Q: What does LDA give for AgAl (Pnma, No. 62)?
A: The average volume per atom is 16.4 A^3/atom.
When AgAl (R-3m) is measured, the volume is 17.18 Å³/atom (diffraction).

Q: What does PET-OMat-S (machine-learned potential) give for TaZrVN3 (P3, No. 143)?
A: The wavenumber of the lowest-lying optical phonon at the Brillouin zone centre (negative if imaginary) is 150.0 cm-1.